Simulation summary

With LDA, we obtain for Cr2Tl in I4/mmm, #139 (remark: without LO-TO splitting) a top optical phonon of 340 cm⁻¹.

Experiment gives NiSi (Pnma) a highest zone-centre phonon of 398 cm⁻¹ (film, Raman scattering at room temperature). With LDA, we obtain for NiSi in P4/nmm (remark: without LO-TO splitting) a top optical phonon of 425 cm⁻¹.

Calculations on ZrSn2S4Se2 in P3m1 (+3% uniaxial strain along [11-20]) with HSE06+D3(BJ) (remark: without LO-TO splitting) yield a top optical phonon of 358 cm⁻¹.

With r2SCAN, we obtain for Nb2Cu3 in Immm (remark: without LO-TO splitting) a top optical phonon of 230 cm⁻¹.

Calculations on Ru5Ge in P-3m1, #164 (on the lattice of Fe5Ge) with PBEsol (remark: without LO-TO splitting) yield a top optical phonon of 365 cm⁻¹.

Calculations on Ti2NbMg in P4/mmm, #123 with SOGGA11 (remark: without LO-TO splitting) yield a top optical phonon of 250 cm⁻¹.

Calculations on CuAl3P2Se2 in P-4m2 (+1% biaxial strain in the (001) plane) with PBEsol (remark: without LO-TO splitting) yield a top optical phonon of 437 cm⁻¹.

Calculations on InGa3P3Sb in R3m, #160 with PET-OMAD-S (machine-learned potential) (remark: without LO-TO splitting) yield a top optical phonon of 353 cm⁻¹.

Calculations on CoNi3Ga4Ge4 in I-42m (-3.6% uniaxial strain along [110]) with PBEsol (remark: without LO-TO splitting) yield a top optical phonon of 271 cm⁻¹.

Measurements on HgTe (zinc blende, F-43m) find a highest zone-centre phonon of 116 cm⁻¹ (film, 1.5 K, resonant Raman scattering). Calculations on cubic HgTe in F-43m, #216 (at 4 GPa) with r2SCAN (remark: without LO-TO splitting) yield a top optical phonon of 122 cm⁻¹.

Calculations on Mn2CoGe in F-43m (-1.5% uniaxial strain along [001]) with r2SCAN (remark: without LO-TO splitting) yield a top optical phonon of 273 cm⁻¹.

Calculations on Au2In2Sb in P-3m1 (-1.5% uniaxial strain along [11-20]) with r2SCAN (remark: without LO-TO splitting) yield a top optical phonon of 138 cm⁻¹.

Calculations on GeSi4C5 in I-4 with GFN1-xTB (tight binding) (remark: without LO-TO splitting) yield a top optical phonon of 738 cm⁻¹.

With PBEsol+SOC, we obtain for RbY2CsS4 in P-6m2 (remark: without LO-TO splitting) a top optical phonon of 305 cm⁻¹.

Calculations on FeRh2In in P4/mmm, #123 (at 12 GPa) with PBEsol (remark: without LO-TO splitting) yield a top optical phonon of 247 cm⁻¹.

Calculations on CaB2HfO6 in R-3c, #167 with r2SCAN (remark: without LO-TO splitting) yield a top optical phonon of 1253 cm⁻¹.

With rVV10, we obtain for Ge3In2S6 in R3m, #160 (remark: without LO-TO splitting) a top optical phonon of 303 cm⁻¹.

With PBEsol, we obtain for NaCuHgSnSe4 in I-4, #82 (+1.2% biaxial strain in the (110) plane) (remark: without LO-TO splitting) a top optical phonon of 219 cm⁻¹.

Calculations on Hf3Te2 in I4/mmm, #139 with rVV10 (remark: without LO-TO splitting) yield a top optical phonon of 163 cm⁻¹.

Calculations on Sr4GeSI2 in P2/m, #10 with PBEsol (remark: without LO-TO splitting) yield a top optical phonon of 192 cm⁻¹.

Calculations on Ta3Tl in P4/mmm with HISS (remark: without LO-TO splitting) yield a top optical phonon of 192 cm⁻¹.

With SevenNet-0 (machine-learned potential), we obtain for In4AlSb3As2 in Imm2, #44 (on the lattice of Ga4AlSb3As2) (remark: without LO-TO splitting) a top optical phonon of 342 cm⁻¹.

Calculations on Ge3Sn6C in R3m, #160 (at 6 GPa) with r2SCAN (remark: without LO-TO splitting) yield a top optical phonon of 568 cm⁻¹.

Calculations on Na2PtSe2 in Cmc2_1, #36 (+2.4% uniaxial strain along [010], other dimensions held) with r2SCAN (remark: without LO-TO splitting) yield a top optical phonon of 223 cm⁻¹.